Calculated properties

Calculations on CoGe$_2$Ni (space group Pmc2$_1$, #26) (+1.5% equibiaxial strain in (100), other strain components zero) with DFT-PBE yield a N(E) within ~0.2 eV of E$_F$ of 0.408 states/eV per atom, a strain energy of 5.738 meV atom⁻¹ and a mean in-plane normal stress in the tension-positive convention of 4.413 GPa.
Calculations on 1T-PdTe$_2$ (at 8 GPa) with DFT-r2SCAN (remark: without LO-TO splitting) yield a top zone-centre optical mode of 197 cm-1.
With HSE03, we obtain for BaCuFTe (space group P4/nmm, #129) a theoretical lowest direct bandgap of 1.622 eV. In experiments on BaCuFTe (P4/nmm), the band gap is 2.3 eV (P4/nmm, 298 K, bulk).
With PET-OMat-S (machine-learned potential), we obtain for HfO$_2$ (space group P4$_2$/nmc, #137) a bulk elastic modulus of 177 GPa. In experiments on HfO2 (PbCl2 type, Pnma), the bulk modulus is 340 GPa.
Calculations on S$_4$Se$_4$TaW$_3$ (space group P3m1, #156) ((0001) biaxial strain, ε = +0.8%) with PBE+D3(BJ) yield a N(E) within ~0.4 eV of E$_F$ of 0.193 states/eV per atom, a strain energy of 1.774 meV atom⁻¹ and a mean in-plane normal stress in the tension-positive convention of 2.001 GPa.
Calculations on GeHfO$_8$SnZr (space group I$\bar{4}$, #82) with SevenNet-0 (machine-learned potential) yield a lowest zone-center optical phonon frequency (negative if imaginary) of 49.65 cm-1.
Calculations on ordered SnS$_{0.5}$Te$_{0.5}$ (space group Pm, #6) (+1.5% equibiaxial strain in (010), other strain components zero) with DFT-PBE (remark: doubtful: the gap is so narrow that the bands may be crossed or inverted) yield a theoretical lowest direct bandgap of 0.216 eV.
With TPSS, we obtain for Cu$_3$InO$_2$ (space group Pmma, #51) a N(E) within ~0.4 eV of E$_F$ of 0.159 states/eV per atom.
With DFT-r2SCAN, we obtain for L12 Pt$_3$Sc a N(E) within ~0.2 eV of E$_F$ of 0.667 states/eV per atom, a Voigt–Reuss–Hill shear modulus of 100.6 GPa, an E$_{Hill}$ of 261.8 GPa, a single-crystal elastic constant C11 of 319.3 GPa, a single-crystal elastic constant C12 of 169.5 GPa and a single-crystal elastic constant C44 of 122.6 GPa.
Calculations on zinc-blende Si$_{0.5}$Ge$_{0.5}$ (space group F$\bar{4}$3m, #216) with GFN1-xTB (tight binding) (remark: without LO-TO splitting) yield a top zone-centre optical mode of 332 cm-1. When Si0.5Ge0.5 (diamond-type random alloy, Fd-3m) is measured, the highest zone-centre phonon is 490 cm⁻¹ (film, 300 K, Raman scattering).
Calculations on O$_4$SiTi (space group Cmmm, #65) ([100] axis strained uniaxially by +2.4%) with DFT-PBE yield a maximum first-shell bond length around silicon of 1.880 Å and an average lateral strain of -0.343 %.
With DFT-PBEsol, we obtain for CCo$_3$Fe$_3$Ga$_2$ (space group P4mm, #99) ((001) biaxial strain, ε = +1%) a magnetic moment of 0.81 Bohr magnetons per atom.
Calculations on Mg2HfTiO6 (space group I4mm) with SevenNet-0 (machine-learned potential) (remark: without LO-TO splitting) yield a top zone-centre optical mode of 838 cm-1.
With DFT-PBE, we obtain for Ga2Al3As4Sb (space group R3m) (+3.6% biaxial strain in the (10-10) plane, other dimensions held) a strain energy of 26.32 meV atom⁻¹ and a mean in-plane normal stress in the tension-positive convention of 4.415 GPa.
Calculations on CrN$_2$Nb (space group P$\bar{6}$m2, #187) with DFT-PBEsol yield a magnetic moment of 0.10 Bohr magnetons per atom.
With Stillinger-Weber (force field), we obtain for CdS (space group P6$_3$mc, #186) ((10$\bar{1}$0) biaxial strain, ε = +0.5%) an average volume per atom of 25.0 Å³ per atom. As measured, unstrained CdS (F-43m) has a volume of 24.81 Å³/atom (diffraction).
With DFT-r2SCAN, we obtain for Cd$_2$SeTe$_2$Zn (space group Imm2, #44) an average electron effective mass of 0.11 m0.
With WC, we obtain for NiAg3 (space group P4/mmm) (-1.5% uniaxial strain along [110]) (remark: doubtful) a N(E) within ~0.2 eV of E$_F$ of 0.561 states/eV per atom.
Calculations on LuIn2GaO6 (space group P-6m2) with DFT-r2SCAN (remark: doubtful) yield a directionally averaged hole effective mass (harmonic mean) of 0.750 m0.
With revPBE, we obtain for CoFeMn$_2$ (space group P4/mmm, #123) ([001] axis strained uniaxially by -1%) a total DOS at the Fermi energy of 0.801 states/eV per atom, a mean magnitude of the group velocity on the Fermi surface of 2.601 10⁵ m/s, a spin polarization P close to the Fermi level of 80.03 %, a largest local magnetic moment (spin contribution) of 2.614 μB, a strain energy of 0.476 meV atom⁻¹ and a uniaxial tensile stress (negative in compression) of -1.410 GPa.
With GFN1-xTB (tight binding), we obtain for C$_6$GeSi$_5$ (space group P3m1, #156) an average volume per atom of 11.4 Å³ per atom.
With DFT-PBEsol, we obtain for PbSrTi2O6 (space group Fm-3m) (+2% uniaxial strain along [001]) an average volume per atom of 12.1 Å³ per atom.
Calculations on B2 AlRu (at the lattice parameters of TiRu) with MS2 yield a N(E) within ~0.2 eV of E$_F$ of 0.868 states/eV per atom and a mean magnitude of the group velocity on the Fermi surface of 5.105 10⁵ m/s.
With DFT-PBE, we obtain for AgAl$_2$Ti (space group P4/mmm, #123) (at 3 GPa) a N(E) within ~0.2 eV of E$_F$ of 0.485 states/eV per atom and a mean magnitude of the group velocity on the Fermi surface of 4.540 10⁵ m/s.